Computed values

## Hf₄InSnN₂ (P6̄m2)
PBEsol+SOC results
N(E) within ~0.2 eV of EF: 0.375 states/eV per atom

## PtAl₄ (R3̄m)
HISS results
N(E) within ~0.2 eV of EF: 0.272 states/eV per atom

## MgCuNiAl (F-43m)
LAK results
N(E) within ~0.2 eV of EF: 0.363 states/eV per atom
average Fermi velocity: 8.540 10⁵ m/s

## NbPt2 (Immm)
rMS-RPBEl results
atomic volume: 15.6 Å³ per atom
measured: volume 15.60 Å³/atom (diffraction)

## TaAu₃ (Pmmn)
DFT-LDA results
remark: doubtful: it includes the strain energy of another functional's geometry
ΔEf: -0.06 eV/atom

## HfRuFe4 (F-43m)
r²SCAN results
atomic volume: 13.6 Å³ per atom

## Ba2CoGe (Cm)
GGA-PBEsol results
N(E) within ~0.4 eV of EF: 1.098 states/eV per atom
DOS spin polarization near EF: -6.81 %
ω_max(Γ) of the simulation cell: 217.8 1/cm

## BaGaPO (P3m1)
r²SCAN results
calculated smallest direct gap: 2.034 eV

## LaYInGe (Amm2)
HSEsol+SOC results
N(E) within ~0.4 eV of EF: 0.575 states/eV per atom

## LiCd₂InTe₂Se₂ (Fmm2)
HSE results
calculated bandgap: 1.85 eV

## HfTi2S6 (R-3), on the lattice of HfZr2S6
HSE06+D3 results
calculated bandgap: 1.42 eV

## NaLiSO₄ (I4̄)
SCAN0 results
calculated bandgap: 8.68 eV

## BaSr₂CaO₄ (P4/mmm)
r²SCAN results
density: 4.911 g/cm³
nearest-neighbor distance averaged over all atoms: 2.601 Å
cell length a: 5.202 Å
lattice parameter c: 5.206 Å
average bond length from Sr to its 6 closest atoms: 2.602 Å
average bond length from Ca to its 6 closest atoms: 2.602 Å

## Sn₃Te₂Se (R32)
r²SCAN results
N(E) within ~0.2 eV of EF: 0.325 states/eV per atom

## Ba4CuAu3 (P-6m2)
r²SCAN results
density: 6.220 g/cm³
nearest-neighbor distance averaged over all atoms: 3.076 Å
cell length a: 4.762 Å
lattice parameter c: 16.36 Å
average bond length from Cu to its 3 closest atoms: 2.749 Å
average bond length from Au to its 3 closest atoms: 2.749 Å

## Pd₂Si (I4/mmm)
GGA-PBEsol results
calculated bandgap: 0.00 eV
measured: Pd2Si (P-62m): band gap 0 eV (a metal, no gap)